Computed values

Formula  Space group  System  Method  Electron affinity (EA) [eV]  measured
LaCuOS  P4/nmm  (100)-oriented surface, 7.9 Å slab  hybrid DFT (HSE06)  1.84  -
2H-WS$_2$  -  sheet, N = 2 layers  DFT-LDA  4.17  WS2 (R3m): electron affinity = 3.62 eV (film, 1 layer, inverse photoemission with UPS)
BaNa$_2$S$_2$  P$\bar{3}$m1  (11$\bar{2}$0)-oriented surface, 6.8 Å slab  DFT (PBE)  2.24  -
SiC  Pmma  (100) surface, 9.0 Å film  PBEsol+D3  4.16  SiC (6H, P63mc): electron affinity = 3.8 eV
SnCdSeTe  R3m  (11-20) surface, 8.5 Å film  DFT (r2SCAN)  3.81  -
ordered Cd$_{0.5}$Hg$_{0.5}$S$_{0.5}$Te$_{0.5}$  R3m  (11$\bar{2}$0)-oriented surface, 8.7 Å slab  PBE+D3  4.41  -
InGaAlAs$_3$  Imm2  (010)-oriented surface, 8.3 Å slab  DFT-LDA  4.09  -
Mg$_2$SnO$_4$  Pbam  (100)-oriented surface, 7.8 Å slab  hybrid DFT (HSE06)  4.46  -
Hf$_2$N$_2$O  I4/mmm  (101)-oriented surface, 7.4 Å slab  TPSS  2.26  -
GaS  R$\bar{3}$m  sheet, 1 ML  r²SCAN+D3(BJ)  3.41  -
BiSbSe3  C2/m  sheet, 2 layers  revPBE+D3(BJ)  4.78  -
CaMg$_2$Bi$_2$  -  (11-20) film, approximately 10 Å thick  DFT-LDA  3.77  -
MnBi$_2$Se$_2$Te$_2$  R$\bar{3}$m  sheet, N = 2 layers  PBE+D3(BJ)  3.89  -
HfO2  P21212  (010) surface, 7.7 Å film  HSE06@PBE  1.54  HfO2 (phase not stated): electron affinity = 2.7 eV
c-BN  -  (110)-oriented surface, 5.1 Å slab  hybrid DFT (HSE06)  3.43  BN (cubic, F-43m): electron affinity = -0.3 eV
beta-NaBH$_4$  P4$_2$/nmc  (001)-oriented surface, 14.5 Å slab  hybrid DFT (HSE06)  0.79  -
orthorhombic GeS  Pnma  sheet, N = 2 layers  PBE0@PBE  2.85  GeS (Pnma): electron affinity = 4.11 eV (photoemission ionisation energy minus band gap)
Mg$_3$Br$_4$Cl$_2$  -  sheet  DFT (PBEsol)  2.40  -
NaCrSe2  R-3m  (11-20) surface, 7.4 Å film  DFT (r2SCAN)  4.18  -
TiSnSe$_4$  Imma  (110)-oriented surface, 7.8 Å slab  DFT (PBE)  5.42  -
Sc$_4$AlInN$_6$  C2/m  (010)-oriented surface, 9.4 Å slab  DFT (r2SCAN)  2.28  -
θ-Al$_2$O$_3$  C2/m  (100)-oriented surface, 5.8 Å slab  r²SCAN+D3(BJ)-ATM  2.12  Al2O3 (phase not stated): electron affinity = 1.92 eV
Al$_2$NP  R3m  (11$\bar{2}$0)-oriented surface, 6.9 Å slab  hybrid DFT (HSE06)  3.53  -
Al$_2$CTe  -  (11-20) film, ~7 Å thick, indexed on the ordered crystal's axes, outermost Te replaced by Se  DFT-LDA  4.13  -